Simulation summary

CdMg7S6Se2 (space group P3m1) | DFT-r2SCAN | elastic stiffness c13 38.35 GPa | elastic stiffness c33 98.10 GPa | elastic stiffness c44 16.91 GPa | Poisson's ratio (Voigt–Reuss–Hill average) 0.346 | isotropic aggregate VP 5.527 km/s | transverse acoustic velocity vT in polycrystalline form 2.680 km/s
Al2SSeTe (space group P1) | DFT-PBEsol (remark: doubtful: it relaxed to a cell whose proportions differ from the given one's by over 8%) | median energy of optical transitions 5.105 eV
montroydite (HgO) (space group Pnma), (010) biaxial strain, ε = -2.4% | DFT (LDA) (remark: doubtful: it relaxed to a cell whose proportions differ from the given one's by over 8%) | V/N 13.9 Å³/atom; vs expt.: unstrained HgO (Pnma): volume = 16.07 Å³/atom (diffraction)
Hf2Ni3CuGa2 (space group P3m1) | PET-OMat-S (machine-learned potential) | elastic stiffness c44 58.44 GPa | Poisson's ratio (Voigt–Reuss–Hill average) 0.317 | isotropic aggregate VP 4.683 km/s | transverse acoustic velocity vT in polycrystalline form 2.425 km/s | θD^el 330.4 K
NaBeAs (space group P63/mmc), -1% biaxial strain in the (10-10) plane | DFT-PBEsol | energy relative to the unstrained structure 1.629 meV atom⁻¹ | half-trace of the in-plane stress tensor (compression negative) -1.152 GPa
Mg3V2O8 (space group Cmce) | DFT-r2SCAN | unit cell dimension a 6.022 Å | unit-cell parameter b 11.44 Å | c lattice constant 8.286 Å | density 3.525 g/cm^3 | mean nearest-neighbour distance 1.791 Å; vs expt.: a = 6.065, b = 11.442, c = 8.316 Å (orthorhombic, powder XRD, on the paper's own axes), density = 3.473 g/cm³ (orthorhombic, calculated from unit cell, X-ray)
Ag2In3Sn (space group C2/m) | DFT-r2SCAN | average DOS within approximately ±0.2 eV of the Fermi level 0.393 states/eV per atom
VTe2 (space group P63mc), at 2 GPa | rev-vdW-DF2+SOC | average DOS within approximately ±0.2 eV of the Fermi level 0.722 states/eV per atom | max. abs. orbital moment on a single atom 0.010 μB
Sc3Ga2N5 (space group I-4m2) | DFT-r2SCAN | θD^el 526.5 K
CN2OTe2 (space group P212121) | N12-SX | computed direct band gap 1.145 eV | median energy of optical transitions 3.178 eV
HfWB2 (space group Amm2) | PET-OMat-S (machine-learned potential) | V/N 11.5 Å³/atom
GaBi (space group P2/m) | WC | average DOS within approximately ±0.2 eV of the Fermi level 0.483 states/eV per atom | average Fermi velocity 10.12 10⁵ m/s
Y2SnGeO7 (space group Cm) | DFT-HSE06 | density 4.872 g/cm^3 | mean nearest-neighbour distance 1.898 Å | unit cell dimension a 6.851 Å | unit-cell parameter b 9.353 Å | c lattice constant 5.223 Å | cell angle beta (conventional cell) 101.5 °
SrSc2O4 (space group C2/m) | rev-vdW-DF2 (remark: doubtful) | harmonic mean of the directional hole effective masses 3.135 mₑ
PbSbSe2I (space group C2/m), under 3 GPa | PET-MAD-S 1.6+D3(BJ) (machine-learned potential) | V/N 29.9 Å³/atom
Sn4Se5S3 (space group Pm) | rVV10 | bulk modulus 33 GPa